Computed values

Task: estimate the non-SCC DFTB (tight binding) result for β-Si3N4 (started as P63).
Answer: energy relative to the I-43d phase -18.68 meV per atom

Task: estimate the LDA result for SnSiGe2 (P3m1) (+1.6% biaxial strain in the (0001) plane, other dimensions held).
Answer: ΔE vs. the undeformed cell 6.017 meV per atom and direction-averaged in-plane stress σip (positive for tension) 2.335 GPa

Q: What does PBE+D3(BJ) give for AlIn5As6 (Cm) (-1% uniaxial strain along [010])?
A: The ΔE vs. the undeformed cell is 0.581 meV per atom and the axial stress under uniaxial loading (tensile positive) is -0.708 GPa.

Task: estimate the WC result for Co2NiSi6 (P-3m1).
Answer: DOS within ~0.2 eV of EF 0.227 states/eV per atom

Q: What does r²SCAN give for MgZnO2 (R3m)?
A: The εs is 7.1.

Task: estimate the PET-OMat-S (machine-learned potential) result for Ta2Nb3VN6 (P3m1) (P3m1 order with 10% unlike pairs).
Answer: average volume per atom 10.7 Å^3/atom

Q: What does HSE06@PBE give for CdZnC4N4S4 (I-4) (+2.4% uniaxial strain along [001], other dimensions held)?
A: The calculated band gap is 4.81 eV.

Task: estimate the r²SCAN0 result for ZnLa2TiO6 (R-3).
Answer: calculated band gap 5.83 eV
Measurements on ZnLa2TiO6 (P21/c) find a band gap of 3.9 eV (powder, diffuse reflectance).

Q: What does GGA-PBEsol give for MoSSe (P-6m2) (+0.8% biaxial strain in the (0001) plane)?
A: The calculated band gap is 0.48 eV.
In experiments on MoSSe (P3m1), the optical gap is 1.68 eV (film, 1 layer, photoluminescence).

Task: estimate the PET-OMat-S (machine-learned potential) result for Sc2Sb2S3Te3 (Cm).
Answer: frequency of the lowest Γ-point optical mode (negative values denote imaginary frequencies) 41.37 cm^-1

Task: estimate the PBE0 result for MgCd3S2Se2 (P3m1) (on the lattice of MgZn3S2Se2).
Answer: calculated minimum direct band gap 3.019 eV

Q: What does r²SCANh give for Ba4ZrTiSn2O12 (I4/mmm) (-1% biaxial strain in the (100) plane)?
A: The calculated minimum direct band gap is 3.737 eV.

Q: What does r²SCAN+rVV10 give for Sc2AlP3 (Immm)?
A: The DOS within ~0.2 eV of EF is 0.091 states/eV per atom.

Q: What does rigid-ion Morse (force field) give for BaSr2Ti3O9 (Cmmm)?
A: The average volume per atom is 12.3 Å^3/atom.

Task: estimate the GGA-PBEsol result for SnSi2Ge3 (Imm2) (+1% uniaxial strain along [001]).
Answer: calculated band gap 0.24 eV

Q: What does revPBE give for Cd2Zn3Se4Te (Imm2) (-1.5% biaxial strain in the (001) plane)?
A: The calculated minimum direct band gap is 0.509 eV.

Q: What does LDA give for PdNi7 (P2/m) (+1.5% biaxial strain in the (001) plane)?
A: The magnetization M is 0.59 μB/atom.

Task: estimate the revPBE result for B2 AgSc (Pm-3m).
Answer: DOS within ~0.2 eV of EF 0.867 states/eV per atom and average vF 4.270 10⁵ m/s

Q: What does GGA-PBE give for HfZrSi2O8 (I-4m2) (+1.2% uniaxial strain along [100])?
A: The directionally averaged hole effective mass (harmonic mean) is 2.277 m_0, the ΔE vs. the undeformed cell is 1.488 meV per atom and the axial stress under uniaxial loading (tensile positive) is 3.888 GPa.

Q: What does Buckingham (force field) give for α-PbO2-type TiO2 (+0.5% uniaxial strain along [001])?
A: The ΔE vs. the undeformed cell is 0.216 meV per atom and the axial stress under uniaxial loading (tensile positive) is 1.380 GPa.

Q: What does r²SCAN give for HfVMnOs (F-43m)?
A: The average vF is 3.994 10⁵ m/s.

Task: estimate the PBE+D3(BJ) result for WMoSe2Te2 (P2_1/m) (+2.25% uniaxial strain along [100]).
Answer: longest Se–X distance (X = first-shell neighbor) 2.553 Å and mean transverse normal strain -0.797 %

Q: What does GGA-PBE give for Nb2AsP3 (Cm) (-0.75% uniaxial strain along [001])?
A: The average volume per atom is 16.6 Å^3/atom.

Task: estimate the GFN1-xTB (tight binding) result for TaSi3Ge4 (P-43m).
Answer: DOS within ~0.2 eV of EF 0.720 states/eV per atom, polycrystalline shear modulus in the Voigt-Reuss-Hill approximation 18.84 GPa, isotropic Young's modulus in the Voigt–Reuss–Hill (VRH) scheme 52.32 GPa, C11 96.17 GPa, C12 68.83 GPa and C44 23.36 GPa

Task: estimate the PET-OMat-S (machine-learned potential) result for Cd4SeSTe2 (Pm) (-2.4% biaxial strain in the (001) plane).
Answer: average volume per atom 31.3 Å^3/atom

Q: What does PET-MAD-S 1.6 (machine-learned potential) give for Te2MoSe9 (Cmmm)?
A: The average volume per atom is 38.0 Å^3/atom.

Q: What does GGA-PBEsol give for t-Te?
A: The polycrystalline shear modulus in the Voigt-Reuss-Hill approximation is 23.55 GPa, the isotropic Young's modulus in the Voigt–Reuss–Hill (VRH) scheme is 58.17 GPa, the C11 is 53.89 GPa, the C12 is 13.11 GPa, the C13 is 33.77 GPa and the C33 is 88.37 GPa.
Experimentally, Te (P3221) has a shear modulus of 15.5 GPa (trigonal, polycrystal, 293 K), a Young's modulus of 41 GPa, a C11 of 33 GPa, a C12 of 9.1 GPa (single crystal), a C13 of 24.5 GPa (single crystal) and a C33 of 72.2 GPa (trigonal, adiabatic).

Task: estimate the r²SCAN result for PdFe (R-3m).
Answer: DOS within ~0.2 eV of EF 0.788 states/eV per atom, average vF 4.152 10⁵ m/s, spin polarisation near the Fermi level -67.79 % and maximum atom-resolved spin moment 3.102 Bohr magnetons
When PdFe (CuAuI type, P4/mmm) is measured, the ordered moment is 2.85 μB (for Fe).

Q: What does MACE-MPA-0 (machine-learned potential) give for LuTlSSe (R3m)?
A: The frequency of the lowest Γ-point optical mode (negative values denote imaginary frequencies) is 40.09 cm^-1.

Task: estimate the r²SCAN result for CoNi2Cu3Sn2 (Pm) (+1.5% uniaxial strain along [100]).
Answer: average volume per atom 13.2 Å^3/atom

Q: What does HSE give for Zn2SSe (P3m1) (-1.6% biaxial strain in the (0001) plane)?
A: The calculated minimum direct band gap is 2.618 eV.

Task: estimate the GGA-PBE result for Ga5AlSb6 (P3m1).
Answer: heat of formation -0.16 eV atom⁻¹